{"compound": "tetragonal Li2AgAsS4", "space_group": "I-42m", "method": "optB88-vdW", "theoretical band gap [eV]": 1.3}
{"compound": "orthorhombic Na2InI3", "space_group": "Immm", "method": "DD-r2SCANH", "theoretical band gap [eV]": 3.7}
{"compound": "trigonal VPtS3Te", "space_group": "P3m1", "system": "on the lattice of SnPtS3Te", "method": "HSE06", "theoretical band gap [eV]": 0.0}
{"compound": "orthorhombic LuGeNO2", "space_group": "Imma", "method": "HSE06", "theoretical band gap [eV]": 2.9}
{"compound": "orthorhombic CaMoO4", "space_group": "Cmcm", "method": "HSE06", "theoretical band gap [eV]": 5.2, "experimental value": "CaMoO4 (I41/a): band gap 3.87 eV (powder, optical band gap)"}
{"compound": "orthorhombic TiMoPtNi", "space_group": "Pmmm", "method": "SCAN", "theoretical band gap [eV]": 0.0}
{"compound": "rhombohedral CrB2", "space_group": "R-3m", "system": "on the lattice of MoB2", "method": "PBEsol", "theoretical band gap [eV]": 0.0, "experimental value": "unstrained CrB2 (P6/mmm): band gap 0 eV (a metal, no gap)"}
{"compound": "tetragonal WPtAu", "space_group": "P4/nmm", "method": "HISS", "theoretical band gap [eV]": 0.0}
{"compound": "monoclinic In2Ga2S3Se", "space_group": "Cm", "system": "+3% biaxial strain in the (100) plane, other dimensions held", "method": "EV93", "theoretical band gap [eV]": 1.0}
{"compound": "AlNbO4", "space_group": "F-43m", "system": "at 2 GPa", "method": "HSE06", "theoretical band gap [eV]": 6.6}
{"compound": "CdIn2Se4", "space_group": "I422", "method": "r2SCAN", "theoretical band gap [eV]": 0.0, "experimental value": "CdIn2Se4 (phase not stated): band gap 1.55 eV (298 K)"}
{"compound": "rhombohedral CaB2GeO6", "space_group": "R-3", "method": "r2SCAN+rVV10", "theoretical band gap [eV]": 5.5}